First-principles data

Al2 As1 C1 Tl1 in P4mm
functional: rev-vdW-DF2
density: 5.544 g cm⁻³
average nearest-neighbour interatomic distance: 2.273 Å
a: 3.856 Å
unit-cell parameter c: 6.956 Å
mean distance d_avg of the 4 nearest atoms from the As site: 2.516 Å

MgGa2P2 in P63/mmc
functional: PBE
density: 3.806 g cm⁻³
average nearest-neighbour interatomic distance: 2.492 Å
a: 3.768 Å
unit-cell parameter c: 16.02 Å
mean distance d_avg of the 6 nearest atoms from the Mg site: 2.750 Å

RuO2 in Fm-3m
functional: PBEsol
density: 8.128 g cm⁻³
average nearest-neighbour interatomic distance: 2.067 Å
a: 4.773 Å
smallest separation between any ruthenium atom and another atom: 2.067 Å
expt.: RuO2 (P42/mnm): density 7 g/cm³

ordered AlSe₀.₇₅S₀.₂₅ in P3m1
functional: PBE+D3(BJ)
density: 3.291 g cm⁻³
average nearest-neighbour interatomic distance: 2.418 Å
a: 3.685 Å
unit-cell parameter c: 16.18 Å
mean distance d_avg of the 4 nearest atoms from the Al site: 2.454 Å

O2 Sn1 Sr1 in P4mm
functional: PBEsol
density: 5.838 g cm⁻³
average nearest-neighbour interatomic distance: 2.255 Å
a: 4.109 Å
unit-cell parameter c: 4.016 Å
mean distance d_avg of the 4 nearest atoms from the Sr site: 2.444 Å

gallium phosphide (GaP) in P6₃/mmc
functional: rVV10
density: 3.290 g cm⁻³
average nearest-neighbour interatomic distance: 2.271 Å
a: 3.934 Å
unit-cell parameter c: 7.586 Å
mean distance d_avg of the 3 nearest atoms from the P site: 2.271 Å
expt.: GaP (zinc blende, F-43m): density 4.138 g/cm³

NaCl-type tin selenide
functional: PBEsol
density: 6.270 g cm⁻³
average nearest-neighbour interatomic distance: 2.969 Å
a: 5.938 Å
mean distance d_avg of the 6 nearest atoms from the Se site: 2.969 Å
expt.: a = 6.02 Å (halite, 298 K); SnSe (Pnma): density 6.18 g/cm³ (theoretical (fully dense) density)

CuSeO4 in Cmcm
functional: PBEsol
density: 4.795 g cm⁻³
average nearest-neighbour interatomic distance: 1.712 Å
a: 5.487 Å
unit-cell edge length b: 8.025 Å
unit-cell parameter c: 6.497 Å
mean distance d_avg of the 6 nearest atoms from the Cu site: 2.070 Å

ordered Ba₀.₅Ca₀.₅ZrO₃ in Cmmm
functional: PBE
density: 5.260 g cm⁻³
average nearest-neighbour interatomic distance: 2.217 Å
a: 8.208 Å
unit-cell edge length b: 8.336 Å
unit-cell parameter c: 4.207 Å
smallest separation between any zirconium atom and another atom: 2.088 Å

B1 N3 Sc2 in P3̄m1
functional: PBE
density: 4.178 g cm⁻³
average nearest-neighbour interatomic distance: 2.085 Å
a: 3.021 Å
unit-cell parameter c: 7.178 Å
mean distance d_avg of the 6 nearest atoms from the B site: 1.985 Å

TaWO4 in Cmmm
functional: PBEsol
density: 10.50 g cm⁻³
average nearest-neighbour interatomic distance: 1.989 Å
a: 6.999 Å
unit-cell edge length b: 7.044 Å
unit-cell parameter c: 2.750 Å
mean distance d_avg of the 6 nearest atoms from the W site: 2.018 Å

LaMnAg2 in P4/mmm
functional: PBEsol
density: 8.389 g cm⁻³
average nearest-neighbour interatomic distance: 2.874 Å
a: 3.300 Å
unit-cell parameter c: 7.444 Å
mean distance d_avg of the 13 nearest atoms from the Ag site: 3.085 Å

monoclinic gallium oxide
functional: PBEsol
density: 5.884 g cm⁻³
average nearest-neighbour interatomic distance: 1.868 Å
a: 12.28 Å
unit-cell edge length b: 3.050 Å
unit-cell parameter c: 5.814 Å
interaxial angle β in the conventional cell: 103.7 °
expt.: density 5.9 g/cm³ (β), a = 12.21, b = 3.04, c = 5.8 Å (monoclinic beta, on the paper's own axes)

Hf1 Nb1 O4 in Pc
functional: PBEsol
density: 8.457 g cm⁻³
average nearest-neighbour interatomic distance: 2.054 Å
a: 5.043 Å
unit-cell edge length b: 5.089 Å
unit-cell parameter c: 5.244 Å
interaxial angle β in the conventional cell: 101.9 °

Hf3GeSi2N8 in Pm
functional: PBEsol
density: 6.725 g cm⁻³
average nearest-neighbour interatomic distance: 1.848 Å
a: 8.254 Å
unit-cell edge length b: 3.174 Å
unit-cell parameter c: 8.350 Å
interaxial angle β in the conventional cell: 118.8 °

CoAgSn2 in Pmn21
functional: PBEsol
density: 9.117 g cm⁻³
average nearest-neighbour interatomic distance: 2.594 Å
a: 3.876 Å
unit-cell edge length b: 6.241 Å
unit-cell parameter c: 6.087 Å
mean distance d_avg of the 8 nearest atoms from the Sn site: 2.851 Å

Cl3 In1 Na2 in P3̄m1
functional: PBEsol
density: 3.019 g cm⁻³
average nearest-neighbour interatomic distance: 2.858 Å
a: 4.020 Å
unit-cell parameter c: 10.50 Å
mean distance d_avg of the 6 nearest atoms from the In site: 3.119 Å

Au1 Mg6 Pd1 in P4/mmm
functional: PBEsol
density: 5.074 g cm⁻³
average nearest-neighbour interatomic distance: 2.943 Å
a: 4.184 Å
unit-cell parameter c: 8.398 Å
mean distance d_avg of the 12 nearest atoms from the Pd site: 2.945 Å

layered lithium cobalt oxide in R3̄m
functional: PBEsol
density: 5.148 g cm⁻³
average nearest-neighbour interatomic distance: 1.951 Å
a: 2.815 Å
unit-cell parameter c: 13.80 Å
mean distance d_avg of the 6 nearest atoms from the Co site: 1.908 Å
expt.: density 5.05 g/cm³ (layered rhombohedral), a = 2.816, c = 14.05 Å (layered α-NaFeO2 type (HT), powder, hydrothermally synthesised, XRD)

cubic strontium titanate
functional: PBEsol
density: 5.182 g cm⁻³
average nearest-neighbour interatomic distance: 2.105 Å
a: 3.888 Å
mean distance d_avg of the 12 nearest atoms from the Sr site: 2.750 Å
expt.: density 5118 kg/m³ (single crystal), a = 3.905 Å (cubic perovskite, bulk)

Co1 Pd2 Pt1 Si4 in Pm
functional: PBE
density: 8.428 g cm⁻³
average nearest-neighbour interatomic distance: 2.375 Å
a: 5.511 Å
unit-cell edge length b: 3.448 Å
unit-cell parameter c: 6.007 Å
interaxial angle β in the conventional cell: 90.52 °

ordered Si₀.₆₂₅Ge₀.₃₇₅ in P4̄3m, ε_biax = -3% in the (110) plane
functional: PBEsol
density: 3.708 g cm⁻³
average nearest-neighbour interatomic distance: 2.336 Å
shortest Ge–neighbor distance in the first coordination shell: 2.348 Å
longest Ge–X distance (X = first-shell neighbor): 2.378 Å
lattice strain Δd/d0 of the (110) planes: 1.859 %

WTiO4 in P-4m2
functional: PBEsol
density: 8.439 g cm⁻³
average nearest-neighbour interatomic distance: 1.992 Å
a: 3.439 Å
unit-cell parameter c: 4.920 Å
mean distance d_avg of the 4 nearest atoms from the W site: 1.983 Å

Al2 As3 B1 Ga1 N1 in Amm2
functional: PBEsol
density: 4.508 g cm⁻³
average nearest-neighbour interatomic distance: 2.015 Å
a: 3.595 Å
unit-cell edge length b: 7.340 Å
unit-cell parameter c: 10.42 Å
mean first-shell distance at the As site: 2.095 Å

As2 Ni3 Pt3 in P4̄m2
functional: PBEsol
density: 14.10 g cm⁻³
average nearest-neighbour interatomic distance: 2.565 Å
a: 3.720 Å
unit-cell parameter c: 7.754 Å
mean distance d_avg of the 12 nearest atoms from the As site: 2.670 Å

FeCoMn2B4 in Pm
functional: LDA
density: 7.287 g cm⁻³
average nearest-neighbour interatomic distance: 1.942 Å
a: 3.955 Å
unit-cell edge length b: 2.970 Å
unit-cell parameter c: 5.197 Å
interaxial angle β in the conventional cell: 90.36 °

Cr1 O4 Ti1 in Pmn2₁
functional: PBEsol
density: 4.241 g cm⁻³
average nearest-neighbour interatomic distance: 1.879 Å
a: 2.910 Å
unit-cell edge length b: 9.230 Å
unit-cell parameter c: 4.777 Å
mean distance d_avg of the 6 nearest atoms from the Cr site: 1.905 Å

Mo1 S4 V1 in P6̄m2
functional: PBE+D3(BJ)
density: 4.510 g cm⁻³
average nearest-neighbour interatomic distance: 2.372 Å
a: 3.147 Å
unit-cell parameter c: 11.81 Å
mean distance d_avg of the 6 nearest atoms from the V site: 2.347 Å

normal spinel magnesium orthostannate in Fd3̄m
functional: PBEsol
density: 4.865 g cm⁻³
average nearest-neighbour interatomic distance: 2.006 Å
a: 8.580 Å
mean distance d_avg of the 4 nearest atoms from the Sn site: 1.976 Å
expt.: density 4.74 g/cm³, a = 8.65 Å (spinel)

C1 N2 Ta2 W1 in P3m1
functional: PBEsol
density: 15.32 g cm⁻³
average nearest-neighbour interatomic distance: 2.192 Å
a: 2.920 Å
unit-cell parameter c: 8.597 Å
mean distance d_avg of the 6 nearest atoms from the W site: 2.177 Å

MgZnSSe in R3m
functional: PBEsol
density: 3.701 g cm⁻³
average nearest-neighbour interatomic distance: 2.383 Å
a: 3.995 Å
unit-cell parameter c: 19.55 Å
mean distance d_avg of the 4 nearest atoms from the Mg site: 2.472 Å

AuAgCd2Pb2 in F222
functional: PBE
density: 10.69 g cm⁻³
average nearest-neighbour interatomic distance: 2.982 Å
a: 5.650 Å
unit-cell edge length b: 10.14 Å
unit-cell parameter c: 10.24 Å
mean distance d_avg of the 10 nearest atoms from the Ag site: 3.013 Å